compound & space group & functional & low-frequency dielectric constant & lab value \\
\hline
MgZnSe$_{2}$ & No. 26 & r2SCAN and r2SCAN+rVV10 & 7.9 & - \\
Ni$_{2}$AlO$_{2}$(BO$_{3}$) & No. 55 & r2SCAN+U and HSE06 & 8.4 & - \\
CdInPSe & No. 160 & r2SCAN and r2SCAN+rVV10 & 11.4 & - \\
YIrO4 & P21/c & PBEsol+U & 32.7 & - \\
FeV(PO$_{4}$)$_{2}$F$_{2}$ & No. 2 & r2SCAN+U and HSE06 & 19.1 & - \\
Cu$_{2}$SnF$_{8}$ & No. 12 & r2SCAN and HSE06 & 6.8 & - \\
Ba3SrNb2O9 & P63/m & DFT-r2SCAN & 19.7 & - \\
B$_{2}$AsP & No. 115 & DFT-r2SCAN & 9.2 & - \\
rock salt manganese telluride & No. 225 & r2SCAN+rVV10 and HSE06 & 25.5 & MnTe (hexagonal, P63/mmc): static permittivity = 19.3 (single crystal, 300 K, unpolarised light, Kramers-Kronig of IR reflectance) \\
La4As2O3S6 & Iba2 & DFT-r2SCAN & 13.4 & - \\
Ni2V2O7 & P21/c & r2SCAN+U and HSE06 & 8.4 & - \\
Y$_{2}$RhSbO$_{7}$ & No. 74 & DFT-r2SCAN & 15.2 & - \\
Cu$_{4}$ZrSe$_{4}$ & No. 121 & DFT-r2SCAN & 9.7 & - \\
BaSiN$_{2}$ & No. 64 & DFT-r2SCAN & 15.2 & - \\
Na2MnF5 & P21/c & r2SCAN+U and HSE06 & 6.5 & - \\
CdAl$_{4}$Sb$_{4}$S & No. 160 & r2SCAN and r2SCAN+rVV10 & 11.3 & - \\
AlZrSbO$_{6}$ & No. 102 & DFT-r2SCAN & 16.3 & - \\
Eu$_{2}$BN$_{2}$I & No. 11 & r2SCAN and HSE06 & 8.6 & - \\
Zn$_{3}$In$_{2}$O$_{6}$ & No. 160 & DFT-r2SCAN & 13.5 & - \\
SrZrSi$_{3}$O$_{9}$ & No. 188 & DFT-r2SCAN & 8.6 & - \\
beta-magnesium molybdate & - & DFT-r2SCAN & 7.1 & static permittivity = 7.07 (ceramic, at microwave frequency) \\
barium hafnium sulfide & No. 62 & DFT-r2SCAN & 21.2 & - \\
columbite-type zinc metavanadate & - & DFT-r2SCAN & 26.6 & ZnV2O6 (C2/m): static permittivity = 14.6 (polycrystal, microwave dielectric measurement) \\
Gd$_{7}$LuO$_{12}$ & No. 24 & r2SCAN and HSE06 & 14.2 & - \\
Bi3Ga5O12 & Ia-3d & DFT-r2SCAN & 53.7 & - \\
Ca$_{2}$Co$_{3}$O$_{8}$ & No. 2 & r2SCAN+U and HSE06 & 11.6 & - \\
AlF3 & Pm-3m & DFT-r2SCAN & 4.6 & AlF3 (R-3c): static permittivity = 6 \\
high-barium disilicate & - & DFT-r2SCAN & 8.3 & BaSi2O5 (Pnma): static permittivity = 6.7 (polycrystal, 92% dense, Hakki-Coleman resonator) \\
lead(II) arsenate & No. 14 & DFT-r2SCAN & 29.7 & - \\
BaGa$_{2}$SiSe$_{6}$ & No. 1 & r2SCAN and r2SCAN+rVV10 & 12.8 & - \\
Ca$_{2}$TiO$_{4}$ & No. 70 & DFT-r2SCAN & 10.0 & - \\
BaTe$_{4}$O$_{9}$ & No. 15 & DFT-r2SCAN & 18.0 & BaTe4O9 (monoclinic): static permittivity = 17.5 (ceramic, microwave frequency) \\